Calculated properties

BaTeO$_{3}$ (barium tellurite) in P2$_{1}$/m / HSE06+D3 / mean atomic volume: 18 Å3/atom; vs observed: volume = 18.76 Å³/atom (diffraction)
CaI$_{2}$ (calcium iodide) in P-3m1 / r2SCAN+rVV10 / mean atomic volume: 40 Å3/atom
SrHfO3 in Cmcm / r2SCAN+rVV10 / mean atomic volume: 14 Å3/atom
Gd$_{3}$AlC in Pm-3m / r2SCAN meta-GGA / mean atomic volume: 24 Å3/atom
Mg$_{3}$TiO$_{2}$(BO$_{3}$)$_{2}$ in Pmc2$_{1}$ / r2SCAN meta-GGA / mean atomic volume: 10 Å3/atom
Pb$_{3}$(BO$_{3}$)$_{2}$ in C2/m / r2SCAN+rVV10 / mean atomic volume: 15 Å3/atom
ThFe$_{2}$SiC in Cmcm / r2SCAN meta-GGA / mean atomic volume: 15 Å3/atom
GdCo$_{2}$B$_{2}$C in I4/mmm / r2SCAN meta-GGA / mean atomic volume: 11 Å3/atom
ordered Ge$_{0.5}$Si$_{0.5}$O$_{2}$ in P3$_{1}$21 / r2SCAN meta-GGA / mean atomic volume: 13 Å3/atom
FeCo$_{3}$Ni$_{3}$ in R3 / r2SCAN meta-GGA / mean atomic volume: 11 Å3/atom
Sc6In2N in Fm-3m / r2SCAN+rVV10 / mean atomic volume: 20 Å3/atom
LaAg$_{5}$Cd$_{7}$ in Imm2 / r2SCAN+rVV10 / mean atomic volume: 20 Å3/atom
TaNb$_{8}$Mo$_{7}$O$_{32}$ in Fmmm / r2SCAN+U / mean atomic volume: 12 Å3/atom
Ti$_{2}$Rh$_{5}$Al in Pbam / r2SCAN meta-GGA / mean atomic volume: 14 Å3/atom
Hf$_{3}$InC in Pm-3m, treated as non-magnetic / r2SCAN meta-GGA / mean atomic volume: 18 Å3/atom
La$_{5}$Cu$_{4}$As$_{4}$O$_{4}$Cl$_{2}$ in I4/mmm / r2SCAN meta-GGA / mean atomic volume: 19 Å3/atom
CaLa$_{5}$Sn$_{3}$ in Pnma / r2SCAN meta-GGA / mean atomic volume: 35 Å3/atom
Mg$_{3}$Nb$_{2}$O$_{8}$ in R-3m / r2SCAN meta-GGA / mean atomic volume: 12 Å3/atom
Ba2Pd17 in R-3m / r2SCAN meta-GGA / mean atomic volume: 18 Å3/atom
KGeON in Pca21 / r2SCAN meta-GGA / mean atomic volume: 15 Å3/atom
SrTi(PO$_{4}$)$_{2}$ in C2/c / r2SCAN+rVV10 / mean atomic volume: 13 Å3/atom; vs observed: volume = 12.90 Å³/atom (293 K, diffraction)
CuGeAsTe in R3m / r2SCANh / mean atomic volume: 24 Å3/atom
K$_{2}$Dy$_{4}$Cu$_{4}$S$_{9}$ in C2/m / r2SCAN meta-GGA / mean atomic volume: 21 Å3/atom; vs observed: volume = 21.20 Å³/atom (diffraction)
Sc$_{8}$As$_{3}$Se$_{5}$ in I4/mmm / r2SCAN meta-GGA / mean atomic volume: 20 Å3/atom